First-principles data

At the PBEsol level, tetragonal Pt3BaSi [P4mm] shows an elastic shear modulus of 55 GPa and a modulus of elasticity in tension of 145 GPa.

According to r²SCAN+rVV10, orthorhombic SiAs2 [Pbam] has an elastic shear modulus of 18 GPa and a modulus of elasticity in tension of 43 GPa.

At the r2SCAN level, rhombohedral silver metaniobate (AgNbO3) [R-3] shows an elastic shear modulus of 19 GPa and a modulus of elasticity in tension of 54 GPa.

According to r2SCAN, trigonal Be7Pd4Si [P-3m1] has an elastic shear modulus of 76 GPa and a modulus of elasticity in tension of 200 GPa.

According to r²SCAN+rVV10, TlCu2TaTe4 [C2] has an elastic shear modulus of 11 GPa and a modulus of elasticity in tension of 28.6 GPa.

At the r²SCAN+rVV10 level, hexagonal thallium monosulfide (TlS) [P63/mmc] shows an elastic shear modulus of 14 GPa and a modulus of elasticity in tension of 36 GPa.

According to r2SCAN, FeCoB2 [Pmc21] has an elastic shear modulus of 155 GPa and a modulus of elasticity in tension of 392 GPa.

According to r2SCAN, La6Al6Sn36Sb11 [P-3m1] has an elastic shear modulus of 26 GPa and a modulus of elasticity in tension of 65 GPa.

At the PBEsol level, rhombohedral lithium vanadium disulfide (LiVS2) [R3m] shows an elastic shear modulus of 62 GPa and a modulus of elasticity in tension of 150 GPa.

At the r2SCAN level, monoclinic Ti5ON4 [C2/m] shows an elastic shear modulus of 173 GPa and a modulus of elasticity in tension of 429 GPa.

According to r²SCAN+rVV10, SnBi8Se [I4] has an elastic shear modulus of 17 GPa and a modulus of elasticity in tension of 46 GPa.

According to r2SCAN, Pd2P2O7 [C2/c] has an elastic shear modulus of 30 GPa and a modulus of elasticity in tension of 78 GPa.

At the PBEsol level, LiAl3Si6 [Pmma] shows an elastic shear modulus of 45 GPa and a modulus of elasticity in tension of 115 GPa.

At the r2SCAN level, monoclinic V2Hg3O6 [P21/c] shows an elastic shear modulus of 15 GPa and a modulus of elasticity in tension of 39 GPa.

According to r2SCAN, rhombohedral Ti4CN3 [R-3m] has an elastic shear modulus of 205 GPa and a modulus of elasticity in tension of 498 GPa.

According to r²SCAN+U, monoclinic MnNiTl2O6 [P21/c] has an elastic shear modulus of 77 GPa and a modulus of elasticity in tension of 203 GPa.

At the r2SCAN level, trigonal Sc2LiO3 [P-3m1] shows an elastic shear modulus of 77 GPa and a modulus of elasticity in tension of 192 GPa.

At the r²SCAN+rVV10 level, monoclinic MgCa2Te3 [P2/m] shows an elastic shear modulus of 16 GPa and a modulus of elasticity in tension of 42 GPa.

Experimentally, P (plastic crystal phase) has a shear modulus of 1.8 GPa. Experimentally, P (white, I-43m) has a Young's modulus of 4.61 GPa. At the r²SCAN+D4 level, A7 elemental phosphorus shows an elastic shear modulus of 73 GPa and a modulus of elasticity in tension of 161 GPa.

At the r2SCAN level, tetragonal Ru2BaSb2 [I4/mmm] shows an elastic shear modulus of 35 GPa and a modulus of elasticity in tension of 88 GPa.

According to r2SCAN, monoclinic ReLaCs2N4 [P21] has an elastic shear modulus of 19 GPa and a modulus of elasticity in tension of 50 GPa.

At the r2SCAN level, CaTi2O5 [Cmcm] shows an elastic shear modulus of 67 GPa and a modulus of elasticity in tension of 178 GPa.

According to r2SCAN, Rb6BaPb8O12 [R3] has an elastic shear modulus of 11 GPa and a modulus of elasticity in tension of 28 GPa.

Measurements on Fe3Al2Si3 (P-1) find a shear modulus of 102 GPa (polycrystal, 98% dense, ultrasonic sound velocities) and a Young's modulus of 249 GPa (polycrystal, 98% dense, ultrasonic sound velocities). At the r2SCAN level, Fe3Al2Si3 [P-1] shows an elastic shear modulus of 132 GPa and a modulus of elasticity in tension of 322 GPa.